Simulation summary

Calculations on the (10-12) surface of Hf5Si3 (P63/mcm) with r2SCAN yield a surface energy of 2.03 J/m². Calculations on the (11-21) facet of BaPd3Cu2 (No. 191) (slab: large) with r2SCAN yield an E_ads(S) from r2SCAN of -2.74 eV. Calculations on CrNiRh2 (No. 123) with r2SCAN yield a calculated electronic band gap of 0.00 eV. Calculations on YPaO4 (No. 141) with r2SCAN yield a calculated smallest direct gap of 3.39 eV. Calculations on Pa2Mo (I4/mmm) with r2SCAN yield a ΔEf of 0.00 eV/atom. Calculations on the (110) facet of ZrCoCu (No. 74) with r2SCAN yield a work function φ of 3.81 eV. Calculations on the (10-11) surface of NaBS2 (R-3c) with r2SCAN yield a surface energy of 0.18 J/m². Calculations on the (010) facet of CaSnO3 (No. 62) with r2SCAN yield a surface energy of 1.39 J/m². With r2SCAN, we obtain for La3Cu4 (Cmcm) a modulus of elasticity in shear of 12 GPa and a Young modulus of 35 GPa. With r2SCAN+U, we obtain for Ni5O8 (No. 166) an average volume per atom of 10.2 Å3/atom. With RPBE, we obtain for the (100) facet of HfTa3C4 (No. 221) (remark: on the HfTaC2 side of (100), O next to Hf, H to C and Hf) a RPBE activation energy for H2O dissociation from the gas phase of 0.14 eV, a ΔE‡(H2O* dissociation, RPBE) of 0.54 eV and a RPBE energy of the H2O dissociation transition state relative to the gas-phase molecule and clean surface of 0.14 eV. Calculations on Li3TlCl6 (No. 146) with r2SCAN yield a position of the hole polaron level relative to the valence band edge of 2.77 eV and a STH binding energy of 0.942 eV. Calculations on Ag24FeP7Te32 (No. 1) with r2SCAN+rVV10 yield a density ρ of 6.24 g/cm3, an E_hull (compound itself excluded from the hull) of 108 meV atom⁻¹, a cohesive energy of the solid of 2.87 eV/atom and a density of states at the Fermi level of 0.10 per eV per atom. In the lab, Pb2P2Se6 (P21/c) shows a band gap of 1.88 eV. Calculations on Pb2P2Se6 (P21/c) (start: r²SCAN) with GW (G0W0@r2SCAN) yield a calculated electronic band gap of 2.56 eV. With r2SCAN, we obtain for the (201) surface of Hf2Zr3N4 (C2/m) a surface energy of 1.74 J/m². Calculations on the (01-15) facet of Cu3Al2 (No. 166) with r2SCAN yield a surface energy of 1.23 J/m². Calculations on Ba2Ag2Se3 (No. 12) with r2SCAN+rVV10 yield a density ρ of 6.14 g/cm3, an E_hull (compound itself excluded from the hull) of 24 meV atom⁻¹ and a cohesive energy of the solid of 4.09 eV/atom. With r2SCAN, we obtain for the (10-10) surface of LiPt3B (P-62m) a surface energy of 1.71 J/m². With r2SCAN, we obtain for ZrSe (No. 129) a density ρ of 6.75 g/cm3, an E_hull (compound itself excluded from the hull) of 157 meV atom⁻¹, a cohesive energy of the solid of 5.51 eV/atom and a density of states at the Fermi level of 0.65 per eV per atom. Calculations on spinel CdIn2Se4 (Fd-3m) with r2SCAN+rVV10 yield an average volume per atom of 26.4 Å3/atom. With r2SCAN, we obtain for the (012) facet of BaAu2P4 (No. 70) a surface energy of 0.64 J/m². With RPBE, we obtain for the (102) facet of CoNi3Ge4 (No. 11) (non-spin-polarized) a surface energy of 1.25 J/m². As measured, Ag2CdSiS4 (Pmn21) has a band gap of 2.56 eV (powder, diffuse reflectance). With HSE06, we obtain for Ag2CdSiS4 (No. 7) a calculated smallest direct gap of 2.63 eV and a calculated band gap including spin-orbit coupling of 2.55 eV. Calculations on the (11-20) facet of ScHf (No. 187) with r2SCAN yield a work function φ of 3.19 eV. Calculations on CoGa35N36 (No. 156) with r2SCAN yield a ΔEf of -0.62 eV/atom. With r2SCAN, we obtain for the (112) surface of Cu3Nb2O8 (P-1) an E_ads(F) from r2SCAN of 0.211 eV. Calculations on NaCl-type PrP with r2SCAN+rVV10 (remark: 4f levels left out) yield a calculated electronic band gap of 0.00 eV. Calculations on LuB4 (P4/mbm) with r2SCAN+rVV10 yield a ΔEf of -0.61 eV/atom. With r2SCAN+rVV10, we obtain for V6O11 (No. 2) a magnetic moment of 0.47 μB/atom. Calculations on BaSc2F8 (C2) with HSE06 yield a calculated smallest direct gap of 8.89 eV. With r2SCANh, we obtain for Ag8InGa7O16 (P1) a ΔEf of -1.31 eV/atom. With the study of adsorption in HSE06 (starting from r2SCAN's structures), we obtain for the (11-21) facet of Fe2P-type Pd2Ge a HSE06 adsorption energy of H of -0.53 eV.